| Formula | Space group | Case | Theory | Remark | Result | experiment |
|---|---|---|---|---|---|---|
| ScCoTe | F-43m, cubic | - | PBE | - | atomic volume 18.5 Å³ per atom | - |
| potassium bifluoride | I4/mcm, tetragonal | - | RPBE | - | heat of formation -2.24 eV atom⁻¹ | formation enthalpy -927.8 kJ/mol (298.15 K, evaluated thermochemical table) |
| SrCa5 | C2/m, monoclinic | Hf at the Sr position, 1 in 6 | vdW-DF-cx | - | N(E) within ~0.4 eV of E_F 1.205 states/eV per atom | - |
| Tl2Al2P2SbAs | Pm, monoclinic | - | PET-MAD-S 1.6 (machine-learned potential) | - | ΔE_mix vs. P3m1 TlAlPAs and P3m1 TlAlPSb 7.554 meV/atom | - |
| NbV | Pm-3m, cubic | - | PBEsol | - | bulk elastic modulus 186 GPa | NbV (alloy, Im-3m): bulk modulus 153.8 GPa (from elastic constants measured by in-situ neutron diffraction) |
| Pb2Cd3HgSe2Te4 | Cm, monoclinic | - | PET-MAD-S 1.6 (machine-learned potential) | - | polycrystalline shear wave velocity 1.337 km s⁻¹; Debye temperature derived from elastic moduli 138.3 K | - |
| Cd4HgTeSe4 | Cm, monoclinic | - | r2SCAN | - | heat of formation -0.60 eV atom⁻¹ | - |
| Ta3Nb3AsP5 | Cm | - | PBEsol | - | atomic volume 15.8 Å³ per atom | - |
| CrO3 | Ama2 | N substituting for O (site 2 of 3), 1 in 24 | PBE+D3(BJ) | doubtful | largest atomic spin magnetic moment 0.485 μ_B | - |
| nickel ditelluride | - | slab cut parallel to the (10-10) plane, about 10 Å thick | PBEsol | - | workfunction 4.75 eV | - |
| ScInSi2O7 | C2, monoclinic | - | MACE-MPA-0 (machine-learned potential) | - | atomic volume 12.2 Å³ per atom | - |
| MgCdZn2O4 (0 1 0) | Amm2, orthorhombic | 11.8 Å film | SevenNet-l3i5 (machine-learned potential) | - | specific surface energy 2.06 J/m² | - |
| ordered Mg0.5Zn0.5O | Cm, monoclinic | neutral Zn vacancy defect (site 1 of 4), 32-atom cell, from the pure elements | r2SCAN | - | formation enthalpy 6.34 eV | - |
| A15 Mo3Os | Pm-3n | neutral Os-on-Mo antisite, 32-atom cell | r2SCAN+D3(BJ)-ATM | - | N(E) within ~0.4 eV of E_F 0.904 states/eV per atom | - |
| B2 LuAu (1 1 0) | Pm-3m, cubic | 7.4 Å film | LDA (VWN) | doubtful: it includes the strain energy of another functional's geometry | specific surface energy 1.30 J/m² | - |
| ordered InTe0.5Se0.5 | R3m, rhombohedral | 2D sheet, 3 layers | PBEsol+D3(BJ) | doubtful | IP 4.85 eV | - |
| Sc2Pt3Si2 | - | slab cut parallel to the (010) plane, about 13 Å thick | LDA | - | workfunction 3.91 eV | - |
| trinickel tetrasulfide | I41/amd, tetragonal | neutral Ni-on-S antisite, 28-atom cell, Ni-rich | r2SCAN | - | formation enthalpy 1.34 eV | - |
| zinc metavanadate | C2, monoclinic | Ti at the vanadium position, 1 in 8 | r2SCAN | doubtful: it includes the strain energy of another functional's geometry | ΔE_sub 0.70 eV | - |
| CuAu-ordered GaAlAs2 | P-4m2 | Ge substituting for As, 1 in 16 | PBE | doubtful | ΔE_sub 1.48 eV | - |
| CdZrNi2In | Cmmm, orthorhombic | - | r2SCAN | - | heat of formation -0.22 eV atom⁻¹ | - |
| TiPtSi | Pnma, orthorhombic | neutral Ti-on-Pt antisite, 24-atom cell | PBE | - | average outward movement of the atoms coordinating the defect site -0.012 Å; maximum displacement of a host atom from its unrelaxed position 0.109 Å | - |
| W2S3Te | P3m1 | neutral S-on-W antisite (next to 3 S and 3 Te), 24-atom cell, from the pure elements | LDA | doubtful: it includes the strain energy of another functional's geometry | formation enthalpy 3.78 eV | - |
| ordered Ca0.5Ba0.5S (11-20) | R-3m, rhombohedral | 4.2 Å film | HSE06@PBE | - | conduction band minimum below the vacuum level 1.50 eV | - |
| orthorhombic PtSi | Pnma | Zn substituting for Pt, 1 in 16 | PBE | - | ΔE_sub 2.15 eV | - |
| CrFeO3 | R32 | neutral Cr vacancy, 40-atom cell | PBEsol | - | total spin moment per cell 0.002 μ_B; largest atomic spin magnetic moment 3.559 μ_B | - |
| SiO2 | I41/amd | (100) surface, 3.5 Å film | non-SCC DFTB (tight binding) | - | specific surface energy 0.87 J/m² | SiO2 (phase not stated): mean surface energy 0.287 J/m² |
| AlB2-type ZrB2 | P6/mmm | (11-20) surface, 4.7 Å film | LDA | doubtful: it includes the strain energy of another functional's geometry | specific surface energy 3.84 J/m² | - |
| Heusler VCo2Al (1 1 0) | - | 4.0 Å film | PBEsol | - | calculated electronic band gap 0.00 eV | - |
| TiPtNiAl3 | Amm2, orthorhombic | - | EAM (force field) | doubtful: it relaxed to a cell whose proportions differ from the given one's by over 8% | lowest optical-branch frequency at the BZ center (negative for an imaginary mode) 100.7 1/cm | - |
| TiNbSi4 | Amm2, orthorhombic | - | AM05 | - | N(E) within ~0.2 eV of E_F 0.414 states/eV per atom | - |
| ordered Cd0.5Hg0.5Te (11-20) | R3m, rhombohedral | 4.7 Å film | PET-MAD-S 1.6 (machine-learned potential) | - | specific surface energy 0.20 J/m² | - |